DFT results

Experimentally, MgNb2O6 (magnocolumbite, Pbcn) has a density of 4.99 g/cm³. With PBEsol, we obtain for MgNb2O6 (space group P42/mnm) a unit-cell parameter a of 4.723 Å, a lattice parameter c of 9.150 Å, a crystal density of 4.982 g/cm3 and an average nearest-neighbor distance of 1.986 Å.

Measurements on unstrained Ni2MnGa (L2_1, Fm-3m) find a = 5.832 Å (298 K, X-ray diffraction). Measurements on unstrained Ni2MnGa (cubic austenite, Fm-3m) find a density of 8.1 g/cm³ (single crystal, composition close to stoichiometric). Calculations on Ni2MnGa (space group Fm-3m) (+0.75% uniaxial strain along [111]) with PBEsol yield a unit-cell parameter a of 5.722 Å, a crystal density of 8.581 g/cm3, an average nearest-neighbor distance of 2.473 Å, a shortest center-to-vertex distance in the Ni coordination polyhedron of 2.472 Å, a longest Ni–X distance (X = first-shell neighbor) of 2.494 Å and an average strain perpendicular to the loading direction of -0.163 %.

With PBEsol, we obtain for ordered Sn0.5Ge1.5SiN4 (space group Pm) (+1.6% uniaxial strain along [010]) a unit-cell parameter a of 7.943 Å, a unit-cell parameter b of 3.122 Å, a lattice parameter c of 8.053 Å, a crystal density of 4.822 g/cm3, an average nearest-neighbor distance of 1.803 Å and a shortest center-to-vertex distance in the N coordination polyhedron of 1.708 Å.

Calculations on Ba2Ag2CSe (space group P-6m2) (at 1.5 GPa) with PBEsol yield a unit-cell parameter a of 4.329 Å, a lattice parameter c of 8.746 Å, a crystal density of 6.801 g/cm3, an average nearest-neighbor distance of 2.703 Å, a shortest center-to-vertex distance in the C coordination polyhedron of 2.499 Å and a longest C–X distance (X = first-shell neighbor) of 2.499 Å.

Calculations on PrFe2Co3Si3 (space group Cmcm) with PBE yield a unit-cell parameter a of 3.754 Å, a unit-cell parameter b of 11.73 Å and a lattice parameter c of 11.52 Å.

Calculations on HfZr2Ti3N6 (space group Cm) with r2SCAN yield a unit-cell parameter a of 16.15 Å, a unit-cell parameter b of 3.126 Å, a lattice parameter c of 5.429 Å, a crystal density of 7.572 g/cm3, an average nearest-neighbor distance of 2.172 Å and a β (conventional cell) of 109.6 degrees.

With PBEsol, we obtain for ordered Cd0.2Hg0.4Zn0.4Te (space group Imm2) (+2.25% uniaxial strain along [100]) a unit-cell parameter a of 4.570 Å, a unit-cell parameter b of 4.474 Å, a lattice parameter c of 31.24 Å, a crystal density of 6.667 g/cm3, an average nearest-neighbor distance of 2.730 Å and a shortest center-to-vertex distance in the Zn coordination polyhedron of 2.655 Å.

With r2SCAN, we obtain for a sheet of HfZrSn2S8 a unit-cell parameter a of 3.661 Å, a unit-cell parameter b of 12.76 Å, an average nearest-neighbor distance of 2.541 Å and a geometric thickness (center to center of the outermost atoms) of 3.048 Å.

With PBEsol, we obtain for rutile HfO2 (space group P42/mnm) (remark: doubtful) a unit-cell parameter a of 4.830 Å and an average distance from the Hf site to its 6 nearest neighbors of 2.085 Å.

Calculations on Mg2ZnO3 (space group P3m1) (-1.6% biaxial strain in the (0001) plane) with r2SCAN yield a unit-cell parameter a of 3.215 Å, a lattice parameter c of 15.59 Å, a crystal density of 3.854 g/cm3, an average nearest-neighbor distance of 1.959 Å, a shortest center-to-vertex distance in the Zn coordination polyhedron of 1.971 Å and a longest Zn–X distance (X = first-shell neighbor) of 1.980 Å.

Calculations on Pb2BiTaO6 (space group Pmm2) (at 6 GPa) with rev-vdW-DF2 yield a unit-cell parameter a of 3.947 Å, a unit-cell parameter b of 7.902 Å, a lattice parameter c of 4.959 Å, a crystal density of 9.665 g/cm3, an average nearest-neighbor distance of 2.078 Å and a shortest center-to-vertex distance in the Bi coordination polyhedron of 2.184 Å.

With PBE+D3(BJ), we obtain for SnPtS2Se2 (space group Pm) a unit-cell parameter a of 5.348 Å, a unit-cell parameter b of 3.721 Å, a lattice parameter c of 6.405 Å, a crystal density of 6.981 g/cm3, an average nearest-neighbor distance of 2.482 Å and a β (conventional cell) of 90.91 degrees.

Experiment gives Ba2YInSe5 (Cmc21) a = 4.252, b = 18.74, c = 13.271 Å (153 K, diffraction, on the paper's own axes). Calculations on Ba2YInSe5 (space group Cmc21) with PBEsol yield a unit-cell parameter a of 4.244 Å, a unit-cell parameter b of 18.61 Å, a lattice parameter c of 13.16 Å, a crystal density of 5.580 g/cm3 and an average nearest-neighbor distance of 2.797 Å.

With r2SCAN, we obtain for AgCu2Ga (space group P4/mmm) (+3% biaxial strain in the (001) plane) a unit-cell parameter a of 3.046 Å, a lattice parameter c of 5.973 Å, a crystal density of 9.133 g/cm3, an average nearest-neighbor distance of 2.584 Å, a shortest center-to-vertex distance in the Ga coordination polyhedron of 2.544 Å and a longest Ga–X distance (X = first-shell neighbor) of 2.544 Å.

With PBE, we obtain for ordered Ta0.25Nb0.75C (space group Cmmm) a unit-cell parameter a of 6.336 Å, a unit-cell parameter b of 8.966 Å, a lattice parameter c of 3.170 Å, a crystal density of 9.364 g/cm3, an average nearest-neighbor distance of 2.236 Å and a shortest center-to-vertex distance in the C coordination polyhedron of 2.231 Å.

Calculations on ordered Ge0.5Si2Sn0.5C2 (space group P3m1) (at 4 GPa) with rev-vdW-DF2 yield a unit-cell parameter a of 3.067 Å, a lattice parameter c of 15.79 Å, a crystal density of 4.540 g/cm3, an average nearest-neighbor distance of 1.971 Å, a shortest center-to-vertex distance in the Ge coordination polyhedron of 2.476 Å and a longest Ge–X distance (X = first-shell neighbor) of 2.476 Å.

Measurements on MoP (hexagonal, P-6m2) at ambient pressure find a = 3.222, c = 3.191 Å and a density of 7.34 g/cm³ (298 K). Calculations on MoP (space group P-6m2) (at 5 GPa) with PBE yield a unit-cell parameter a of 3.213 Å, a lattice parameter c of 3.181 Å, a crystal density of 7.413 g/cm3, an average nearest-neighbor distance of 2.443 Å, a shortest center-to-vertex distance in the Mo coordination polyhedron of 2.443 Å and a longest Mo–X distance (X = first-shell neighbor) of 2.443 Å.

Calculations on Ca3FeN3 (space group P63/m) (-0.5% biaxial strain in the (0001) plane) with PBEsol yield a unit-cell parameter a of 7.071 Å, a lattice parameter c of 4.944 Å, a crystal density of 3.383 g/cm3, an average nearest-neighbor distance of 2.041 Å, a shortest center-to-vertex distance in the Ca coordination polyhedron of 2.434 Å and a longest Ca–X distance (X = first-shell neighbor) of 2.585 Å.

With PBE, we obtain for Hf2V (space group P-3m1) a unit-cell parameter a of 3.143 Å, a lattice parameter c of 13.80 Å, a crystal density of 11.47 g/cm3, an average nearest-neighbor distance of 2.802 Å, a shortest center-to-vertex distance in the Hf coordination polyhedron of 2.847 Å and a longest Hf–X distance (X = first-shell neighbor) of 3.188 Å.

With PBE, we obtain for CdMn3Se4 (space group P3m1) (+1.6% biaxial strain in the (0001) plane) a unit-cell parameter a of 4.322 Å, a lattice parameter c of 13.49 Å, a crystal density of 4.513 g/cm3, an average nearest-neighbor distance of 2.583 Å, a shortest center-to-vertex distance in the Se coordination polyhedron of 2.553 Å and a longest Se–X distance (X = first-shell neighbor) of 2.691 Å.

As measured, unstrained ScBi (NaCl type, Fm-3m) has a = 5.954 Å (X-ray diffraction). With PBEsol, we obtain for rock-salt ScBi (space group Fm-3m) (+1% uniaxial strain along [111]) a unit-cell parameter a of 5.947 Å, a crystal density of 8.020 g/cm3, an average nearest-neighbor distance of 2.974 Å, a shortest center-to-vertex distance in the Bi coordination polyhedron of 2.974 Å, a longest Bi–X distance (X = first-shell neighbor) of 2.974 Å and an average strain perpendicular to the loading direction of -0.340 %.

Measurements on Ni3C (R-3c) find a = 4.553, c = 12.92 Å. Measurements on Ni3C (trigonal, R-3c) find a density of 7.957 g/cm³. Calculations on Ni3C (space group R-3c) with PBE yield a unit-cell parameter a of 4.598 Å, a lattice parameter c of 12.99 Å, a crystal density of 7.879 g/cm3 and an average nearest-neighbor distance of 1.884 Å.

Calculations on FePtPdNi (space group Pmmm) (-1.5% biaxial strain in the (010) plane) with PBEsol yield a unit-cell parameter a of 3.565 Å, a unit-cell parameter b of 3.851 Å, a lattice parameter c of 3.750 Å, a crystal density of 13.42 g/cm3, an average nearest-neighbor distance of 2.587 Å and a shortest center-to-vertex distance in the Fe coordination polyhedron of 2.587 Å.

Calculations on Ta5NbRu6 (space group C2/m) (at 6 GPa) with r2SCAN yield a unit-cell parameter a of 12.86 Å, a unit-cell parameter b of 4.284 Å, a lattice parameter c of 7.999 Å, a crystal density of 14.32 g/cm3, an average nearest-neighbor distance of 2.686 Å and a shortest center-to-vertex distance in the Ru coordination polyhedron of 2.642 Å.